{"formula": "tetragonal TlS", "sg": "I4/mcm, no. 140", "lab value": "volume = 25.76 Å³/atom (diffraction)", "xc": "GGA-PBEsol", "V/N [Å3/atom]": 25.3}
{"formula": "Bi1 Rb1 Sn1", "sg": "P63mc, no. 186", "case": "neutral tin-site vacancy, 24-atom supercell, elemental reference states", "xc": "SevenNet-l3i5 (machine-learned potential)", "E_form [eV]": 0.63}
{"formula": "KLi2LaI6", "sg": "R3", "xc": "GGA-PBEsol", "elastic stiffness constant C44 [GPa]": 5.47, "max. Γ phonon freq. (computed cell) [1/cm]": 219.5, "ν (Hill average)": 0.333, "longitudinal wave speed cL in a polycrystal [km/s]": 2.259, "polycrystalline transverse sound velocity [km/s]": 1.130, "Debye temperature ΘD from the average sound velocity [K]": 113.1}
{"formula": "ordered In0.8Ga0.2As0.6Sb0.4", "sg": "R3m, no. 160", "case": "phosphorus incorporated on the arsenic sublattice (site 3 of 3), site fraction 1/12", "xc": "r²SCAN", "unit cell dimension a [angstrom]": 4.383, "lattice parameter c [angstrom]": 53.88, "average of the 4 shortest interatomic distances from the doping site [angstrom]": 2.564, "ΔV_atom/V_atom [%]": -0.471}
{"formula": "Au1 In1 Pd4", "sg": "C2/m, no. 12", "xc": "LDA", "N(E) within ~0.2 eV of EF [states/eV per atom]": 0.499}
{"formula": "In5P2AsSb2", "sg": "Imm2", "case": "(100) surface, 4.4 Å film", "xc": "r²SCAN", "ionization potential (IP) [eV]": 5.31}
{"formula": "H6 Ir1 Na1 Pb1", "sg": "F-43m, no. 216", "case": "bismuth incorporated on the lead sublattice, site fraction 1/4", "xc": "HSE06", "remark": "doubtful", "net μ_spin per cell [μ_B]": 0.250, "highest spin magnetic moment among all atomic sites [μ_B]": 0.059}
{"formula": "C2 Y3", "case": "(11-20) surface slab, roughly 7 angstroms thick", "xc": "HISS+SOC", "computed band gap [eV]": 0.00}
{"formula": "ZrTiSe3Te", "sg": "P3m1", "case": "Nb substituting for Ti, 1 in 4", "xc": "r2SCAN+D3(BJ)", "unit cell dimension a [angstrom]": 3.709, "lattice parameter c [angstrom]": 12.60, "average of the 6 shortest interatomic distances from the doping site [angstrom]": 2.706, "ΔV_atom/V_atom [%]": -0.304}
{"formula": "BaC2", "sg": "C2/c", "case": "(010) surface, 7.1 Å film", "xc": "HSE06", "remark": "doubtful: the cells may differ in a second way, such as a distortion that only some of them made, so their differences needn't come from the stated change", "ionization potential (IP) [eV]": 4.74}
{"formula": "Mg3HfNi4", "sg": "P4/mmm", "xc": "PBEsol+DMFT", "computed band gap [eV]": 0.00}
{"formula": "Ag4 Se5 Sn1", "sg": "I4/m, no. 87", "xc": "GGA-PBEsol", "V/N [Å3/atom]": 20.7}